Computed values

Compound, Symmetry, Case, Method, Result, experiment
VMo3S2Se6, P3m1, -, r2SCAN+D3(BJ), net magnetization 0.08 μB/atom, -
AuSiP2, P-4m2, -, r2SCAN meta-GGA, calculated density 6.125 g/cm^3; ⟨d_NN⟩ 2.306 Å; cell parameter a 3.627 Å; c 5.916 Å; average distance from the Au site to its 4 nearest neighbors 2.413 Å, -
CZTSe, P-42m, -, WC, theoretical band gap 0.00 eV, "Cu2ZnSnSe4 (kesterite, I-4): band gap 1.0 eV (approximate value)"
Al3As2Sb, P3m1, "(0001) biaxial strain, ε = +1%", r2SCAN meta-GGA, cell parameter a 4.173 Å; c 10.10 Å; calculated density 3.844 g/cm^3; ⟨d_NN⟩ 2.498 Å; shortest bond length from Sb to its first coordination sphere 2.609 Å; longest Sb–neighbour distance in the first coordination sphere 2.664 Å, -
Rh3Cu2In, P4/mmm, -, DFT (PBEsol), "intraband plasma frequency ω_p (E ∥ c) 4.705 eV; product of resistivity and electron mean free path, averaged over directions 9.111 10⁻¹⁶ Ω m²; (ρλ)_ab 8.677 10⁻¹⁶ Ω m²; c-axis resistivity–mean free path product 10.12 10⁻¹⁶ Ω m²; VRH Poisson's ratio 0.350", -
Pd4Mg3In5, P-43m, -, DFT (PBEsol), VRH Poisson's ratio 0.370; longitudinal acoustic velocity (polycrystalline average) 3.989 km/s; transverse elastic wave velocity in the polycrystal 1.812 km/s; elastic Debye temperature θ_D 220.7 K, -
ZrSnO4, I41/amd, -, HSE06 hybrid DFT, average volume per atom 13.1 Å^3/atom, -
LuCo2Ge2, Fmmm, -, r2SCAN meta-GGA, average volume per atom 15.0 Å^3/atom, -
TaNbGe, I4mm, -, SOGGA, electronic DOS in a window of about ±0.2 eV centered on the Fermi energy 0.521 states/eV per atom; average band velocity magnitude at E_F 4.923 10⁵ m/s, -
Y2SeH4, R-3m, -, r2SCAN-L, CBM effective mass 0.58 m_e, -
boron nitride, P-6m2, +0.5% uniaxial deformation along [0001], DFT-LDA, theoretical band gap 4.19 eV, unstrained BN (P-6m2): optical gap 6.04 eV (deep-UV cryogenic micro-photoluminescence of the exciton)
Al2Te5, Cmc2_1, -, optB88-vdW, theoretical lowest direct band-gap energy E_dir 1.165 eV, -